| Formula | Space group | System | Method | Remark | Result | experimental value |
|---|---|---|---|---|---|---|
| BaYCu₂O₅ | #123 | Li dopant on a Cu site (Li_Cu), 1 out of 8 | SCAN | doubtful: it includes the strain energy of another functional's geometry | energy of substitution -1.72 eV | - |
| HfNbW₂C₃ | #160 | Mo dopant on a Nb site (Mo_Nb), 1 out of 4 | DFT (PBE) | - | electronic DOS in a window of about ±0.4 eV centered on the Fermi energy 0.337 states/eV per atom | - |
| SnSi₃Ge₄ | #5 | Ga dopant on a Si site (Ga_Si) (site 3 of 3), 1 out of 12 | DFT (PBEsol) | - | cell length a 8.009 Å; lattice parameter b 22.86 Å; c-axis lattice parameter 5.665 Å; average distance from the dopant site to its 4 nearest neighbors 2.441 Å; relative change in volume per atom 0.497 % | - |
| Co8GeSi7 | R3 | Ni substituting for Co (site 4 of 4), 1 in 16 | DFT-LDA | doubtful: it includes the strain energy of another functional's geometry | energy of substitution 0.23 eV | - |
| Zr₃TiO₈ | #121 | neutral O self-interstitial (Oᵢ), 24-atom supercell, referenced to the pure elements | DFT (PBEsol) | - | defect formation enthalpy ΔH_f 1.61 eV | - |
| 2H-MoTe₂ | #194 | - | HSE06@PBE | - | calculated direct gap E_g,dir 1.528 eV | smallest direct gap 1.03 eV (room-temperature photoluminescence) |
| In₃Al₂GaN₆ | #8 | - | HSE06@PBE | - | calculated energy band gap 1.91 eV | - |
| c-BP (110) surface | - | film thickness 8.0 Å | DFT (PBE) | - | γ_surf 1.97 J/m2 | - |
| Hf₂Ti₂C₃N | #166 | P dopant on a C site (P_C) (next to 6 Hf), P doping level: 8.33% | DFT (PBEsol) | - | electronic DOS in a window of about ±0.4 eV centered on the Fermi energy 0.256 states/eV per atom | - |
| Cr3Se4 | C2/m | - | r2SCAN meta-GGA | - | electronic DOS in a window of about ±0.2 eV centered on the Fermi energy 0.245 states/eV per atom; spin polarization around the Fermi energy 97.93 %; largest local magnetic moment (spin contribution) 3.494 μB | ordered moment 3 μB (for Cr, 4.2 K, Cr II site) |
| Hf₃CN₂ | #164 | - | DFT (PBE) | - | cell length a 3.241 Å; c-axis lattice parameter 7.903 Å | - |
| Hg₄Te₃Se | #215 | - | DFT (PBE) | - | average volume per atom 35.2 Å^3/atom | - |